Simulation summary

[MACE-MPA-0 (machine-learned potential)] Ba₄TiRuO₈ (barium titanium ruthenium oxide) [Cmmm]: K0 = 95 GPa
[r²SCAN] In₂Cu₂NiRhZr₂ [P4̄m2]: enthalpy of formation = -0.45 eV per atom
[r²SCAN] Cd₂Ge₂PAs₃ [C2]: volume = 24.6 A^3/atom
[HSE] ordered Cu₄Sn₀.₅Ge₀.₅ [P422], uniaxial strain ε = +1% along [110]: calculated VBM–CBM gap = 0.00 eV
[r²SCAN] Sn₇S₃SeTe₃ [R3m], same cell size and shape as Pb₇S₃SeTe₃: average nearest-neighbor distance = 2.940 Å, average nearest-neighbor distance at the 6-coordinate Sn site = 3.135 Å
[SevenNet-l3i5+D3(BJ) (machine-learned potential)] Zn4SnSiO8 [P3m1]: lowest Γ-point phonon frequency excluding acoustic modes (imaginary reported as negative) = -68.03 cm^-1
[r²SCAN] MgPb₃Sn₂Te₆ (magnesium lead tin telluride) [P3m1]: D_calc = 6.997 g/cm³, average nearest-neighbor distance = 3.168 Å, length of lattice vector a = 4.509 Å, c-axis lattice parameter = 22.22 Å, average nearest-neighbor distance at the 6-coordinate Te site = 3.197 Å
[MACE-MPA-0 (machine-learned potential)] cubic Laves phase Os₂Np: volume = 17.7 A^3/atom; vs measured: volume = 17.78 Å³/atom (diffraction)